orthorhombic ZnSb (Pbca) by HSE06+D3 => formation energy per atom -0.1 eV/atom; vs measured: formation enthalpy = -15.8 kJ/mol (at 298 K, by drop solution calorimetry)
ε-FeSi (#198) by revPBE => volume 11 Å³/atom
KPb2Cl5 (P21/c) by DFT-HSE06 (remark: it relaxed far from the starting structure; without LO-TO splitting) => highest Γ-point phonon frequency 214 cm-1
hexagonal CrH (P63/mmc) by rev-vdW-DF2 => spin magnetic moment of Cr 0.00 μ_B
rubidium lead chloride (RbPb2Cl5) (#14), r2SCAN+rVV10 optimized structure by DD-r2SCANH with spin-orbit coupling => calculated bandgap energy 5.0 eV; vs measured: band gap = 4.83 eV (monoclinic)
spinel Sn3N4 (Fd-3m) by r2SCAN, at 300 K with vibrations => volume 13 Å³/atom
Pb5Ge3O11 (#143) by B3LYP => calculated Eg (direct) 4.20 eV; vs measured: band gap = 3.2 eV (single crystal, approximate)
D022 TaPd3 (I4/mmm) by MS2 => lattice parameter a 3.876 angstrom, c 7.954 angstrom; vs measured: a = 3.89 Å (TiAl3 type (DO22))